tetragonal As1 B2 P1 (space group No. 115), at 16 GPa by r2SCAN meta-GGA → cell parameter a 3.199 Å, c 4.529 Å, density ρ 4.569 g/cm^3, average nearest-neighbour interatomic distance 1.943 Å, shortest As–neighbor distance in the first coordination shell 1.996 Å, first-shell As bond distance (max.) 1.996 Å
trigonal C4 Hf1 Si2 Ti1 (space group No. 156) by r2SCAN meta-GGA → cell parameter a 3.240 Å, c 10.89 Å, density ρ 5.545 g/cm^3, average nearest-neighbour interatomic distance 1.949 Å
tetragonal barium gallium aluminum selenide (BaGaAlSe4) (space group No. 125), +1.5% biaxial strain in the (001) plane by HSE06 hybrid DFT → cell parameter a 8.241 Å, c 6.208 Å, density ρ 4.332 g/cm^3, average nearest-neighbour interatomic distance 2.554 Å, shortest Al–neighbor distance in the first coordination shell 2.398 Å, first-shell Al bond distance (max.) 2.398 Å
cubic intermetallic Ti6InBi (space group No. 200) by r2SCAN meta-GGA → cell parameter a 5.267 Å, density ρ 6.942 g/cm^3, average nearest-neighbour interatomic distance 2.685 Å
InAl3P2Sb2 (space group R3m) by r2SCAN meta-GGA → cell parameter a 4.198 Å, c 41.06 Å, density ρ 3.984 g/cm^3, average nearest-neighbour interatomic distance 2.484 Å
monoclinic iron silicide (Fe5Si) (space group No. 12) by DFT (PBEsol) → cell parameter a 6.800 Å, cell length b 3.925 Å, c 4.811 Å, density ρ 7.948 g/cm^3, average nearest-neighbour interatomic distance 2.402 Å, average nearest-neighbor distance around Si (CN = 8) 2.405 Å
Mg2ZnN2 (space group I4/mmm), at 4 GPa by r2SCAN meta-GGA → cell parameter a 3.083 Å, c 12.08 Å, density ρ 4.109 g/cm^3, average nearest-neighbour interatomic distance 1.949 Å, shortest Zn–neighbor distance in the first coordination shell 1.824 Å, first-shell Zn bond distance (max.) 1.824 Å
tetragonal C1 Hf2 N3 Nb2 (space group No. 123) by DFT (PBEsol) → cell parameter a 4.455 Å, c 4.474 Å, density ρ 11.16 g/cm^3, average nearest-neighbour interatomic distance 2.227 Å
monoclinic intermetallic Zr8AgAuIn2 (space group No. 12), +2% biaxial strain in the (001) plane by r2SCAN meta-GGA → cell parameter a 8.870 Å, cell length b 8.891 Å, c 7.051 Å, density ρ 7.954 g/cm^3, average nearest-neighbour interatomic distance 3.121 Å, shortest Zr–neighbor distance in the first coordination shell 3.113 Å
cubic Ba2 Ca1 O6 Se1 (space group No. 225) by r2SCAN meta-GGA → cell parameter a 8.213 Å, density ρ 5.872 g/cm^3, average nearest-neighbour interatomic distance 2.084 Å
4H-silver (space group No. 194), -2% biaxial strain in the (0001) plane by r2SCAN meta-GGA → cell parameter a 2.851 Å, c 9.612 Å, density ρ 10.59 g/cm^3, average nearest-neighbour interatomic distance 2.851 Å, shortest Ag–neighbor distance in the first coordination shell 2.851 Å, first-shell Ag bond distance (max.) 2.913 Å; vs expt.: unstrained Ag (Fm-3m): density = 10.49 g/cm³ (at STP); unstrained Ag (P63/mmc): a = 2.886, c = 10 Å (diffraction)
sphalerite zinc telluride, +0.75% biaxial strain in the (111) plane by r2SCAN meta-GGA → cell parameter a 6.135 Å, density ρ 5.553 g/cm^3, average nearest-neighbour interatomic distance 2.649 Å, shortest Te–neighbor distance in the first coordination shell 2.649 Å, first-shell Te bond distance (max.) 2.659 Å, perpendicular strain ε_⊥ along the (111) normal -0.413 %; vs expt.: unstrained ZnTe (F-43m): density = 5.65 g/cm³; unstrained ZnTe (zincblende, F-43m): a = 6.09 Å (300 K)
ZrSiC2 (space group P63mc) by HSE06 hybrid DFT → cell parameter a 3.302 Å, c 11.21 Å, density ρ 4.498 g/cm^3, average nearest-neighbour interatomic distance 1.970 Å, shortest C–neighbor distance in the first coordination shell 1.890 Å, first-shell C bond distance (max.) 2.110 Å
triclinic Ag2 Al2 S1 Se2 Te1 (space group No. 1), at 2 GPa by r2SCAN meta-GGA → cell parameter a 5.830 Å, cell length b 6.127 Å, c 6.801 Å, density ρ 5.061 g/cm^3, average nearest-neighbour interatomic distance 2.396 Å, shortest S–neighbor distance in the first coordination shell 2.260 Å
orthorhombic intermetallic NiAuIn (space group No. 74), +3% uniaxial strain along [010] by r2SCAN meta-GGA → cell parameter a 5.509 Å, cell length b 6.839 Å, c 5.885 Å, density ρ 11.10 g/cm^3, average nearest-neighbour interatomic distance 2.643 Å, shortest Ni–neighbor distance in the first coordination shell 2.643 Å
tetragonal strontium iridium gallium silicide (Sr2Ir2GaSi) (space group No. 99) by r2SCAN meta-GGA → cell parameter a 4.245 Å, c 7.719 Å, density ρ 7.851 g/cm^3, average nearest-neighbour interatomic distance 2.683 Å, average nearest-neighbor distance around Ga (CN = 4) 2.537 Å
monoclinic Br2 I2 O1 W1 (space group No. 12) by r²SCAN+rVV10 → cell parameter a 13.22 Å, cell length b 3.773 Å, c 9.173 Å, density ρ 5.999 g/cm^3, average nearest-neighbour interatomic distance 2.349 Å, conventional unit-cell parameter β 132.1 deg
monoclinic strontium cadmium mercury arsenide (Sr4CdHgAs4) (space group No. 8), +0.5% biaxial strain in the (001) plane by HSE06 hybrid DFT → cell parameter a 17.05 Å, cell length b 4.485 Å, c 7.626 Å, density ρ 5.487 g/cm^3, average nearest-neighbour interatomic distance 2.890 Å, shortest Cd–neighbor distance in the first coordination shell 2.705 Å
trigonal mercury lead selenide (HgPbSe) (space group No. 156) by DFT (PBEsol) (remark: doubtful) → cell parameter a 4.299 Å
InAl2NAs2 (space group Imm2), -0.75% biaxial strain in the (100) plane by HSE06 hybrid DFT → cell parameter a 3.890 Å, cell length b 11.27 Å, c 5.322 Å, density ρ 4.736 g/cm^3, average nearest-neighbour interatomic distance 2.121 Å, shortest N–neighbor distance in the first coordination shell 1.862 Å
rhombohedral zirconium titanium selenide (ZrTi2Se6) (space group No. 148), +4.5% biaxial strain in the (0001) plane by r²SCAN+D3(BJ) → cell parameter a 6.566 Å, c 17.77 Å, density ρ 4.962 g/cm^3, average nearest-neighbour interatomic distance 2.609 Å, shortest Se–neighbor distance in the first coordination shell 2.597 Å, first-shell Se bond distance (max.) 2.704 Å
rhombohedral As1 Cl1 Sr2 (space group No. 166), +3% biaxial strain in the (0001) plane by r2SCAN meta-GGA → cell parameter a 4.648 Å, c 20.67 Å, density ρ 3.678 g/cm^3, average nearest-neighbour interatomic distance 3.144 Å, shortest Sr–neighbor distance in the first coordination shell 3.096 Å, first-shell Sr bond distance (max.) 3.289 Å
cinnabar (HgS) (space group P3221), -0.75% uniaxial strain along [0001] by r²SCAN+D3(BJ) → cell parameter a 4.195 Å, c 9.484 Å, density ρ 8.018 g/cm^3, average nearest-neighbour interatomic distance 2.388 Å, shortest Hg–neighbor distance in the first coordination shell 2.388 Å, first-shell Hg bond distance (max.) 2.388 Å; vs expt.: unstrained HgS (cinnabar, P3121): a = 4.149, c = 9.495 Å (298 K, X-ray diffraction); unstrained HgS (red, P3121): density = 8.09 g/cm³ (298 K)
orthorhombic calcium tin selenide (CaSn2Se3) (space group No. 71) by r2SCAN meta-GGA → cell parameter a 4.247 Å, cell length b 6.001 Å, c 12.80 Å, density ρ 5.235 g/cm^3, average nearest-neighbour interatomic distance 2.989 Å, shortest Se–neighbor distance in the first coordination shell 2.977 Å